First-principles data

| compound | space group | case | method | result | observed |
|---|---|---|---|---|---|
| pyrite iron(II) disulfide | - | - | GGA-PBE | volume 13.2 Å^3/atom | volume 13.25 Å³/atom (diffraction) |
| TaMo3 | P4/mmm, tetragonal | - | LDA | Fermi velocity averaged over the Fermi surface 6.814 10⁵ m/s | - |
| Lu2VAsO8 | I-4m2 | - | LDA | directionally averaged hole effective mass (harmonic mean) 6.377 m₀; highest Gamma-point phonon wavenumber of the calculated cell 905.5 1/cm; ΔE_mix vs. I41/amd LuVO4 and I41/amd LuAsO4 0.437 meV/atom | - |
| Zr2CN | P-3m1, trigonal | - | PBEsol+SOC | theoretical energy gap 0.00 eV | - |
| antifluorite potassium sulphide | - | - | mBJ | effective mass of electrons 0.50 m₀ | - |
| shandite-type Ni3Sn2S2 | R-3m, rhombohedral | at 2.5 GPa | r²SCAN | electronic DOS in a window of about ±0.2 eV centered on the Fermi energy 0.425 states/eV per atom | - |
| CaMg2Bi2 | P-3m1, trigonal | at 2 GPa | HSE06@PBE | theoretical energy gap 1.14 eV | - |
| B11 TiCu | - | -3.6% biaxial strain in the (110) plane, other dimensions held | SevenNet-0 (machine-learned potential) | E_strained − E_unstrained 50.01 meV/atom; mean biaxial stress (tension positive) -16.86 GPa | - |